Compound & Space group & Case & Functional & Remark & Result & experiment \\
\hline
NiRu3GeSi & Pmn21 & - & PBEsol & - & average bond length from Ru to its 13 closest atoms 2.687 Å & - \\
L12 Fe3Pt & Pm-3m & (111) surface, 6.4 Å thin film & WC & - & net magnetic moment μ 2.21 μB per atom & - \\
Ba2PdO3 & Immm & (100) surface, 9.7 Å thin film & PET-MAD-S 1.6 (machine-learned potential) & - & γ_surf 1.28 J m⁻² & - \\
Si2CGe & P3m1 & P on the C site (PC), on 1 of 9 sublattice sites & rVV10 & doubtful: it includes the strain energy of another functional's geometry & substitutional energy -1.04 eV & - \\
rock-salt BaTe & Fm-3m & (110) surface, 4.9 Å film & PBEsol & - & calculated band-gap energy 2.28 eV & - \\
Sc8InGaAl2N12 & P-1 & - & r2SCAN & - & average bond length from Ga to its 6 closest atoms 2.180 Å & - \\
L21 MnNi2Si & - & (110) surface, 4.0 Å thin film & PBE & - & work function 4.33 eV & - \\
K2Na3Ag3Se4 & Cm & - & PBE & doubtful & direction-averaged hole mass mh (harmonic mean) 0.844 m0 & - \\
L21 Ni2MnIn & - & (110) surface, 8.6 Å thin film & PBE & - & net magnetic moment μ 1.13 μB per atom & - \\
AlNO4 & P21 & (100) surface, 3.9 Å film & PBEsol & - & average nearest-neighbor distance 1.438 Å; slab thickness between the outermost nuclei 2.353 Å; smallest interatomic separation 1.332 Å & - \\
MnFeCo2 & Imm2 & (010) surface, 6.0 Å thin film & PBEsol & - & near-EF spin polarization -37.34 %; maximum local spin moment 3.182 Bohr magnetons & - \\
HfZrO4 & Pmmn & (100) surface, 5.4 Å thin film & PBEsol & - & average nearest-neighbor distance 2.067 Å; slab thickness between the outermost nuclei 3.784 Å; smallest interatomic separation 2.023 Å & - \\
Zr5CN4 & C2/m & (100) surface, 18.7 Å thin film & PBEsol & - & average nearest-neighbor distance 2.217 Å; slab thickness between the outermost nuclei 17.40 Å; smallest interatomic separation 2.043 Å & - \\
EuB6 & Pm-3m & neutral native B interstitial (B_i), calculated in a cell of 28 atoms & PBEsol & - & net spin magnetic moment per cell 27.13 Bohr magnetons; maximum local spin moment 6.539 Bohr magnetons & - \\
As2Se3 & R-3m & isolated sheet, 1-layer & LDA & - & valence band maximum below the vacuum level 5.24 eV & - \\
Sn2GeSi & P3m1 & neutral Ge-site vacancy (VGe) (next to 4 Si), 32-atom supercell, referenced to the pure elements & r2SCAN & - & defect formation enthalpy ΔHf 1.99 eV & - \\
NbN & - & thin film exposing the (10-10) face, about 8 Å thick, with hafnium in place of the outermost niobium & PBE & - & average nearest-neighbor distance 2.172 Å; vertical distance between the top and bottom atoms 6.606 Å; nearest-neighbour separation between a substitutional atom and the host film 2.164 Å & - \\
Ga2AlAs2Sb & P3m1 & Zn on the Ga site (ZnGa) (next to 1 As and 3 Sb), doped with 5.56% zinc & r2SCAN & - & a 4.105 Å; unit cell dimension c 10.16 Å; average bond length at the dopant site (4 nearest neighbors) 2.519 Å; relative change in volume per atom -0.312 % & - \\
InGa2PAs2 & P3m1 & (11-20) surface, 8.2 Å thin film & PBE & - & valence band maximum below the vacuum level 5.05 eV & - \\
Cd2SnGeO6 & R3 & Sb on the Ge site (SbGe), on 1 of 4 sublattice sites & PBE & doubtful: it includes the strain energy of another functional's geometry & substitutional energy 0.73 eV & - \\
VTaC2 & P4/mmm & Ti on the Ta site (Ti_Ta), on 1 of 8 sublattice sites & r2SCAN+D3(BJ)-ATM & - & DOS within ~0.4 eV of EF 0.451 states/eV per atom & - \\
BiTeI & P3m1 & - & r2SCAN+SOC & - & calculated direct gap Eg,dir 0.539 eV & BiTeI (P-3m1): band gap = 0.38 eV \\
MoVS2Se2 & P3m1 & neutral Se-site vacancy (v_Se) (next to 3 Mo), calculated in a cell of 24 atoms & PBE & - & DOS within ~0.4 eV of EF 0.367 states/eV per atom; near-EF spin polarization -18.56 %; net spin magnetic moment per cell 3.264 Bohr magnetons; maximum local spin moment 0.768 Bohr magnetons & - \\
Cu2GaInO4 & P-3m1 & neutral Ga-site vacancy (VGa), calculated in a cell of 32 atoms & HSE06 & doubtful & calculated largest energy gap near the Fermi level 0.453 eV & - \\
SrCaSTe & R3m & neutral S-on-Te antisite, 28-atom cell, from the pure elements & PBE+D2 & doubtful: it includes the strain energy of another functional's geometry & defect formation enthalpy ΔHf -0.78 eV & - \\
YNi2Si2 & I4/mmm & (100) surface, 4.0 Å thin film & PBE & - & DOS within ~0.2 eV of EF 0.783 states/eV per atom & - \\
MnZnTe2 & R3m & - & PBEsol & not the ground state & maximum local spin moment 4.233 Bohr magnetons & - \\
ZnAs & Pbca & - & PET-OMat-S (machine-learned potential) & - & average volume per atom 20.1 Å^3/atom & volume = 19.49 Å³/atom (300 K, diffraction) \\
W3MoTe8 & Pm & neutral Te vacancy (site 1 of 8), 24-atom cell & optB88-vdW & - & DOS within ~0.4 eV of EF 0.358 states/eV per atom & - \\
Ru3PtO8 & Cmmm & - & PBE & doubtful: it includes the strain energy of another functional's geometry & E_form -0.86 eV atom⁻¹ & - \\
A15 Mo3Ga & - & neutral Mo-site vacancy (VMo), calculated in a cell of 32 atoms & LDA & - & DOS within ~0.4 eV of EF 0.593 states/eV per atom & - \\
Sc5InN6 & Cmmm & C on the N site (CN) (site 1 of 4), on 1 of 12 sublattice sites & PBE & doubtful & net spin magnetic moment per cell 0.178 Bohr magnetons; maximum local spin moment 0.040 Bohr magnetons & - \\